Computed values

Zn$_3$Ge$_2$Te$_5$ [R3m, no. 160] by r2SCAN+rVV10 => net spin moment 0.0 μ_B/atom
Sr3SnSeS3 [Pmn21] by HSE06 => net spin moment 0.0 μ_B/atom
MoNiP$_8$ [P$\bar{3}$1c, no. 163] by r2SCAN => atomic volume 15 Å^3/atom; vs measured: volume 14.63 Å³/atom (diffraction)
LaTiTaO$_6$ [P312, no. 149] by r2SCAN => volumetric mass density 6.33 g/cm^3, energy above the convex hull of competing phases 20 meV atom⁻¹, cohesive energy 7.17 eV/atom